Q: What does PBEsol give for CdZn4S5 [R3m]?
A: The theoretical lowest direct bandgap is 1.528 eV.
In the lab, CdZn4S5 (alloy, F-43m) shows a band gap of 3.25 eV (film, 190 nm, optical absorption).

Q: What does PBE give for a Si<sub>Ir</sub><sup>×</sup> center in monoclinic Ni<sub>3</sub>IrSi<sub>4</sub> [Pm] (32-atom cell) (remark: doubtful: the result may have an error that comes from the set-up or the analysis)?
A: The average outward displacement of the defect's nearest neighbors is 0.005 Å.

Task: estimate the rev-vdW-DF2 result for an As<sub>Se</sub> center in hexagonal MoSeTe [P-6m2] (1 in 8).
Answer: theoretical widest gap in the density of states around E<sub>F</sub> 0.337 eV and theoretical energy separation between the highest filled and lowest empty states 0.000 eV

Task: estimate the PET-OMAD-S (machine-learned potential) result for the (010) surface of In3P2As [Imm2] (18.9 Å film).
Answer: specific surface energy 0.68 J m-2

Task: estimate the LAK result for a S<sub>C</sub> center (site 1 of 2) in trigonal tungsten hemicarbide [P-31m] (1 in 9) (remark: doubtful: it includes the strain energy of another functional's geometry).
Answer: substitutional energy 2.23 eV

Q: What does r²SCAN+rVV10 give for a sheet of Mo2SeS3 [Cm] (2 layers) (remark: doubtful)?
A: The E<sub>vac</sub> − E<sub>CBM</sub> is 3.97 eV.

Task: estimate the PBEsol result for an In<sub>Zn</sub> center (site 1 of 3) in hexagonal ZnPt<sub>2</sub>La [P6<sub>3</sub>/mmc] (1 in 6).
Answer: substitutional energy 0.41 eV

Task: estimate the PBE result for the (11-20) surface of In3Ga2P4As [R3m] (4.1 Å film).
Answer: ⟨d<sub>NN</sub>⟩ 2.414 Å, film thickness t from the outermost nuclear positions 2.932 Å and shortest nearest-neighbor distance 2.311 Å